DFT results

CuC4N6 (P4_2/mnm) was studied in PET-OMat-S+D3(BJ) (machine-learned potential), where its lowest zone-center optical phonon frequency (negative if imaginary) equals -25.46 cm⁻¹. Within PET-MAD-S 1.6 (machine-learned potential), KHgH3 (Pm-3m) is found to have a volume per atom of 13 Å3/atom. CsClF (I4/mmm) was studied in DFT-PBEsol, where its C33 equals 52.35 GPa, its C44 equals 5.26 GPa, its Poisson's ratio from the Hill-averaged bulk and shear moduli equals 0.319, its longitudinal acoustic velocity (polycrystalline average) equals 2.911 km s⁻¹, its isotropic aggregate VS equals 1.500 km s⁻¹ and its θD from elastic constants equals 165.0 K. HgB2GeO6 (R-3) was studied in MACE-MPA-0 (machine-learned potential), where its lowest zone-center optical phonon frequency (negative if imaginary) equals 100.5 cm⁻¹. Within DFT (r2SCAN), Sc3CoAg2 (Cmmm) is found to have a longest Sc bond length in the first coordination shell of 3.631 Å. Within DFT-PBEsol, PrVO3 (Pm-3m) is found to have an electronic DOS in a window of about ±0.2 eV centered on the Fermi energy of 1.794 states/eV per atom, a spin polarisation of the electronic states near the Fermi level of 77.81 % and a largest atomic spin magnetic moment of 2.124 Bohr magnetons. Experimentally, PrVO3 (P21/c) has an ordered moment of 1.62 μB (single crystal, for Pr, 10 K, single-crystal neutron diffraction). W2Ti2S3Te5 (P3m1) was studied in DFT (r2SCAN), where its electronic DOS in a window of about ±0.4 eV centered on the Fermi energy equals 0.369 states/eV per atom. Within DFT (r2SCAN), Pd3S (Cmcm) (+2% biaxial strain in the (010) plane) is found to have a volume per atom of 16 Å3/atom. Within rSCAN, AgNa2VSe4 (I-42m) is found to have a directionally averaged hole effective mass (harmonic mean) of 0.751 m0. Within M08-SO, pyrochlore Bi2Sn2O7 (+2% axial strain in the [110] direction) is found to have a theoretical energy band gap of 6.2 eV. In experiments on unstrained Bi2Sn2O7 (phase not stated), the optical gap is 2.79 eV (powder, direct-transition Tauc plot, UV-vis diffuse reflectance). Within HSE06+D3(BJ), TeS2 (P-3m1) is found to have a volume per atom of 23 Å3/atom. ordered Zr2.5Ti1.5CoAg3 (I4mm) (pressure: 2.5 GPa) was studied in DFT-PBEsol, where its magnetic moment per atom equals 0.1 μB/atom. Within PBEsol+DMFT, AuNi2In2 (I4mm) is found to have a largest lasting magnetic moment of any d shell in the paramagnetic regime of 0.351 Bohr magnetons, a highest instantaneous on-site magnetic moment of the d electrons of 1.016 Bohr magnetons and a mass enhancement factor of 1.806. FeZn2Al6 (P-62m) ((0001) plane strained biaxially by -1%) was studied in DFT (r2SCAN), where its strain perpendicular to the (0001) plane equals 0.750 %. Within HSE03, ordered Pd4Te0.5Se0.5 (C2) ((001) plane strained biaxially by +2%) is found to have an electronic DOS in a window of about ±0.2 eV centered on the Fermi energy of 0.491 states/eV per atom. Within DFT (LDA), SrIrIn (Pnma) is found to have an electronic DOS in a window of about ±0.4 eV centered on the Fermi energy of 0.453 states/eV per atom.